1. Ba2ZnF6 (P-3m1), uniaxial [0001] strain of -1.5%: HSE calculated minimum direct energy gap 8.379 eV
2. NiAs-type MgTe (P63/mmc), (11-20) in-plane biaxial strain of +3%, no out-of-plane cell relaxation: AM05 calculated minimum direct energy gap 1.628 eV; vs measured: unstrained MgTe (F-43m): band gap 3.5 eV (quoted in the Experimental column of Table 1)
3. NaSe (R3m): GW (G₀W₀@HSE06) calculated minimum direct energy gap 2.452 eV
4. Cs2GeCl5I (I4mm), -0.75% biaxial strain in the (110) plane: HISS calculated minimum direct energy gap 2.535 eV
5. FrScS2 (P63/mmc): HSE calculated minimum direct energy gap 3.060 eV, hole effective mass (harmonic mean over directions) 0.592 m_e, Voigt–Reuss–Hill shear modulus 29.75 GPa, Hill-averaged Young's modulus 74.32 GPa, C11 89.78 GPa, C12 30.07 GPa
6. CaZrN2 (R-3m), under 8 GPa pressure: HSE calculated minimum direct energy gap 2.031 eV
7. ZnWO4 (P2/c), under uniaxial strain of +2% in the [010] direction, other dimensions fixed: AM05 calculated minimum direct energy gap 2.814 eV
8. alpha-BaHfP2O8, uniaxial [001] strain of +1.5%: GLLB-SC calculated minimum direct energy gap 8.498 eV
9. CdBeSSe (P3m1): DD-RSH-CAM calculated minimum direct energy gap 3.239 eV
10. SnSiO4 (I-4), at 2.5 GPa: HSE calculated minimum direct energy gap 5.617 eV
11. ordered AgGaTe0.5Se1.5 (C2): HSE calculated minimum direct energy gap 1.315 eV
12. ordered Mo0.75W0.25O3 (Cm), -1.2% biaxial strain parallel to (001): HISS calculated minimum direct energy gap 2.668 eV
13. ordered Mg0.4Cd0.2Zn0.4Te (R3m): r²SCAN calculated minimum direct energy gap 1.705 eV
14. B7N4P3 (I-4m2): GGA-PBEsol calculated minimum direct energy gap 0.489 eV
15. K2CdSnS4 (I-4), at 1 GPa: HSE calculated minimum direct energy gap 2.805 eV
16. hexagonal CdS, uniaxial [0001] strain of +2%: DD-r²SCANH calculated minimum direct energy gap 2.475 eV; vs measured: unstrained CdS (P63mc): band gap 2.5 eV (298 K)
17. GeSiC2 (P-4m2), at 10 GPa: r²SCAN0 calculated minimum direct energy gap 3.619 eV
18. Al4NP3 (P-4m2): HSE calculated minimum direct energy gap 1.837 eV
19. ordered Mg0.5Zn0.5S0.75Te0.25 (P3m1): r²SCANh calculated minimum direct energy gap 1.222 eV
20. corundum-type In2S3, -0.5% biaxial strain parallel to (10-10): HSE calculated minimum direct energy gap 1.717 eV, strain energy 0.410 meV/atom, average of the two in-plane principal stresses (tension taken as positive) -0.592 GPa; vs measured: unstrained In2S3 (β, I41/amd): smallest direct gap 2.0 eV (300 K, optical)
21. In4GaP4As (I-4m2), at 1 GPa: r²SCAN calculated minimum direct energy gap 0.958 eV
22. chalcopyrite AgAlS2, under 1 GPa pressure: HSE calculated minimum direct energy gap 2.895 eV; vs measured: AgAlS2 (chalcopyrite, I-42d) at ambient pressure: band gap 3.13 eV
23. Zn3Zr2TiN6 (C2/m): r²SCAN+SOC calculated minimum direct energy gap 1.627 eV
24. ordered TlAuSe1.5S0.5 (Amm2), uniaxial [010] strain of +2.4%: HISS (remark: doubtful) calculated minimum direct energy gap 1.448 eV
25. Heusler TiRu2Sn: HSEsol calculated minimum direct energy gap 0.701 eV
26. tetragonal scheelite BiVO4: HSE calculated minimum direct energy gap 3.370 eV
27. Cs3PS3 (R3m): HSE calculated minimum direct energy gap 3.476 eV
28. Y2In2GaN5 (R-3m), using the Sc2In2GaN5 cell parameters: TPSS calculated minimum direct energy gap 1.865 eV
29. MgTiO3 (Cmcm): HSE calculated minimum direct energy gap 3.734 eV; vs measured: MgTiO3 (geikielite, R-3): band gap 3.7 eV
30. Ga3AlBP5 (R3m), uniaxial [11-20] strain of -0.75%: HSE calculated minimum direct energy gap 1.530 eV, strain energy 0.494 meV/atom, σ (uniaxial, tension positive) -1.137 GPa
31. Ca3WO6 (C2/m), under uniaxial strain of +3% in the [100] direction, other dimensions fixed: HSE calculated minimum direct energy gap 4.533 eV
32. GaBr2I (P-1), under 2 GPa pressure: DFT-LDA calculated minimum direct energy gap 2.232 eV